ilmenite NiTiO3 in R-3; mBJ (remark: not the ground state); magnetization M 0.40 Bohr magnetons per atom; vs experimental value: saturation moment per atom = 0.446 μB (in a saturating field, 1.5 K, pulsed-field magnetisation)
MgNbNi2 in P4/mmm; PBEsol (remark: without LO-TO splitting); ω_max(Γ) 288 cm^-1
KCaP in P4/nmm; PBEsol; CBM effective mass 0.30 m_e
LaPtI in P-3m1, +0.75% biaxial strain in the (0001) plane; MACE-MPA-0+D3(BJ) (machine-learned potential) (remark: without LO-TO splitting); ω_max(Γ) 159 cm^-1
Fe3GaSi2 in P6/mmm; PBEsol+DMFT; maximum dynamically screened moment of a d shell in the paramagnetic state 1.050 μB; maximum equal-time d-shell moment 1.922 μB; quasiparticle mass enhancement 2.712
Ga4N3As in P3m1, under uniaxial strain of +1.5% in the [1-100] direction; r2SCAN; theoretical band-gap energy 0.00 eV
InGaN2 in R-3m; PET-MAD-S 1.6 (machine-learned potential); κl,avg (300 K) 5.832 W m⁻¹ K⁻¹; basal-plane (⊥ c) lattice thermal conductivity at T = 300 K 5.567 W m⁻¹ K⁻¹; lattice thermal conductivity parallel to c (300 K) 6.364 W m⁻¹ K⁻¹; isotropic average of the lattice thermal conductivity tensor at 300 K in the absence of isotopic disorder 5.843 W m⁻¹ K⁻¹
Ca2HgNP in P4/mmm; HSE06; theoretical band-gap energy 0.00 eV
NbSTe in P3m1, in the VSTe lattice; r2SCAN; N(E) within ~0.2 eV of EF 0.761 states/eV per atom
alpha-V2O5 in Pmmn, +1.5% uniaxial strain along [010]; r2SCAN; volume per atom 12.7 Å^3/atom; vs experimental value: unstrained V2O5 (Pmmn): volume = 12.80 Å³/atom (292 K, diffraction)
CsTaF6 (caesium hexafluorotantalate) in Fm-3m; r2SCAN; static dielectric constant 3.5
γ-GaSe in R3m; PET-MAD-S 1.6+D3(BJ) (machine-learned potential); κl,avg (300 K) 19.34 W m⁻¹ K⁻¹; basal-plane (⊥ c) lattice thermal conductivity at T = 300 K 28.10 W m⁻¹ K⁻¹; lattice thermal conductivity parallel to c (300 K) 1.804 W m⁻¹ K⁻¹; isotropic average of the lattice thermal conductivity tensor at 300 K in the absence of isotopic disorder 20.45 W m⁻¹ K⁻¹; vs experimental value: GaSe (P-6m2): thermal conductivity = 2 W/(m K) (single crystal, along c, 300 K, read from curves of Guseinov & Rasulov 1966), thermal conductivity = 16.2 W/(m K) (single crystal, in the basal plane, 300 K, read from curves of Guseinov & Rasulov 1966)
CsGaAsH in P3m1, in the CsGaPH lattice; M06; theoretical direct gap Eg,dir 2.566 eV
FeF4 in Cmmm; rVV10 (remark: not the ground state; doubtful: two programs disagree under rVV10); theoretical band-gap energy 0.34 eV
GeCu2O4 in Fddd, biaxial ε∥ = -1%, (110) plane; HSE06; lowest zone-center optical phonon frequency (negative if imaginary) 115.2 cm^-1
Cs2Au2HfSe3S in P1, on the lattice of Cs2Ag2HfSe3S; r2SCAN; avg. NN distance rNN 2.763 Å; mean Au-site bond distance (CN = 4) 2.667 Å
MgZn5O6 in P-3m1, external pressure of 3 GPa; AM05+U; theoretical direct gap Eg,dir 2.358 eV
Pt7Ni2 in P-31m, +2.4% biaxial strain in the (11-20) plane; r2SCAN; theoretical band-gap energy 0.00 eV
BaPt2Sn2 in I4/mmm; HSE06; volume per atom 25.4 Å^3/atom
InAl2As2Bi in Pm; r2SCAN; lowest zone-center optical phonon frequency (negative if imaginary) 17.43 cm^-1
Al4AsS3 in I4/mmm; HSE06; N(E) within ~0.4 eV of EF 0.283 states/eV per atom; highest Γ-point phonon frequency of the simulation cell 286.6 cm^-1
In2Ga3P2As3 in R3m; HISS+SOC; theoretical direct gap Eg,dir 1.112 eV
GaAl4BP6 in Cm; r2SCAN; hole eff. mass (directional harmonic avg.) 0.392 m_e
IrNi5 in Cmmm, biaxial ε∥ = -1.5%, (010) plane; r2SCAN; N(E) within ~0.2 eV of EF 1.122 states/eV per atom; near-EF spin polarization -67.73 %; maximum atom-resolved spin moment 0.847 μB; strain energy 4.667 meV atom⁻¹; mean in-plane normal stress in the tension-positive convention -4.743 GPa